Computed values

alpha-tungsten trioxide (space group P4/ncc), (100) surface, t_film = 5.2 Å by r²SCAN+rVV10 => ionization potential 8.69 eV
In3Ga2P2As3 (space group R3m), (11-20) surface, 6.2 Å film by HSE06 => ionization potential 5.47 eV
orthorhombic tin selenide (space group Pnma), nanosheet, 4-layer slab by LAK => ionization potential 4.47 eV [measured: SnSe (orthorhombic (GeS-type, Pnma)): ionisation energy 4.92 eV ((100) face, XPS secondary cut-off)]
Si2P2O (space group Cmc21), (010) surface, t_film = 9.5 Å by PBE0@PBE => ionization potential 6.02 eV
chalcopyrite copper indium diselenide, (110) surface, t_film = 8.3 Å by PBEsol+D3(BJ) => ionization potential 5.07 eV [measured: CuInSe2 (I-42d): ionisation energy 5.65 eV (single crystal, (011) face, photoelectron spectroscopy)]
AsSbBrCl2I3, nanosheet by MS2 (remark: doubtful) => ionization potential 6.99 eV
ordered Ge0.5Si0.5O2 (space group Cmmm), (100) surface, t_film = 12.3 Å by LDA => ionization potential 8.34 eV
HfSiO4 (space group Cmmm), (010) surface, 9.8 Å film by PBEsol => ionization potential 6.85 eV
PbCdSSe (space group R3m), (11-20) surface, 8.3 Å film by PBEsol => ionization potential 5.31 eV
tetragonal germanium disulfide (space group I-42d), (110) surface, t_film = 9.8 Å by rev-vdW-DF2 => ionization potential 6.35 eV
Ga6P3Sb2As (space group C2), (100) surface, t_film = 6.1 Å by r2SCAN => ionization potential 5.36 eV
ZnTlGaO4 (space group R3m), (11-20) surface, t_film = 5.1 Å by PBE+D3(BJ) => ionization potential 5.89 eV
β-silicon carbide, (110) surface, H-terminated 15.4 Å slab by PBEsol+D3 => ionization potential 5.06 eV
SnSSe, sheet by PBEsol (remark: doubtful) => ionization potential 6.09 eV
β-V2O5 (space group P21/m), sheet, 2 layers by r²SCAN+rVV10 => ionization potential 9.20 eV
ordered SnSe0.5S1.5, neutral V_S in a sheet, 36 atoms per supercell by PBE (remark: doubtful) => ionization potential 5.73 eV
monoclinic hafnium oxide (space group P21/c), (001) surface, t_film = 10.5 Å by LDA => ionization potential 7.40 eV
ZnBi2Se4, sheet by PBEsol => ionization potential 5.52 eV
Sb6SSe4Te4, nanosheet by r²SCAN+D3(BJ)-ATM (remark: doubtful) => ionization potential 5.39 eV
WSTe (space group R3m), sheet, 1 layer by r²SCAN+D3(BJ) (remark: doubtful) => ionization potential 4.42 eV
silicon-XII, (10-11) surface, H-terminated 10.5 Å slab by LAK => ionization potential 4.59 eV
Bi3SbTe6, nanosheet by PBE => ionization potential 5.23 eV
hafnium nitride bromide (HfNBr) (space group Pmmn), nanosheet, 3-layer slab by rVV10 => ionization potential 6.17 eV
SiWN2 (space group P3m1), (11-20) surface, t_film = 4.3 Å by PBE => ionization potential 4.23 eV